| crystal | space group | case | theory | remark | result | measured |
|---|---|---|---|---|---|---|
| cubic Pb2ScNbO6 | Fm-3m, #225 | - | MS0 | - | E_f -2.40 eV per atom | - |
| ordered Sc4BNSe1.5S0.5 | C2/m, #12 | - | PET-OMAD-S (machine-learned potential) | - | E_f -1.44 eV per atom | - |
| Na2ZnSnSe4 | Fmm2, #42 | - | DFT-r2SCAN | - | mh* (harmonic average over directions) 0.738 m₀; energy difference ΔE with respect to the I-42m arrangement having 100% dissimilar-atom pairs 23.21 meV/atom | - |
| C18H12N2Te2 | C2 | - | r²SCAN+D3(BJ) | - | E_f 0.09 eV per atom | - |
| alpha-Zn3P2 | - | (001) in-plane biaxial strain of -1% | DFT-HSE06 | - | strain component in the direction normal to (001) 0.952 % | - |
| Ni7Pt2 | P-62m, #189 | - | EAM (force field) | - | polycrystalline shear modulus in the Voigt-Reuss-Hill approximation 41.62 GPa; Hill-averaged Young's modulus 116.0 GPa; C11 264.2 GPa; C12 155.7 GPa; C13 120.5 GPa; C33 316.3 GPa | - |
| Ca3Sc2O6 | I4/mmm, #139 | - | DFT-HSE06 | - | average volume per atom 13.8 A^3/atom | - |
| ZrPtSn2S8 | C2/m | - | DFT-r2SCAN | - | mass density 4.716 g/cm³; mean nearest-neighbour distance 2.474 Å; a-axis lattice constant 12.51 Å; lattice constant b 7.390 Å; unit cell dimension c 7.130 Å; conventional unit cell angle β 123.5 ° | - |
| ordered ScTe0.5S0.5 | R-3m, #166 | - | PET-OMat-S (machine-learned potential) | - | frequency of the lowest Γ-point optical mode (negative values denote imaginary frequencies) 125.7 cm-1 | - |
| C6H14Cl2N2O2Zn | P-1, #2 | at 6 GPa | PET-OMat-S+D3(BJ) (machine-learned potential) | - | average volume per atom 8.3 A^3/atom | C6H14Cl2N2O2Zn (P-1) at ambient pressure: volume = 11.14 Å³/atom (150 K, diffraction) |
| Li2SrCaMg2Si2N6 | C2 | - | MACE-MPA-0+D3(BJ) (machine-learned potential) | - | E_f -1.19 eV per atom | - |
| PdAuSn2 | P-3m1, #164 | at 2 GPa | SevenNet-l3i5 (machine-learned potential) | - | average volume per atom 21.7 A^3/atom | - |
| Cu2TeBr6 | R-3, #148 | - | rev-vdW-DF2 | without LO-TO splitting | highest optical phonon frequency at Γ 197 cm-1 | - |
| hexagonal close-packed Ta | - | - | WC | doubtful | Fermi velocity averaged over the Fermi surface 4.537 10⁵ m/s | - |
| ZrNbMo2Cr4C4 | I4mm | - | HISS | - | average volume per atom 11.2 A^3/atom | - |
| ScGa2Al2 | I4/mmm, #139 | - | revTPSS | - | average volume per atom 17.6 A^3/atom | - |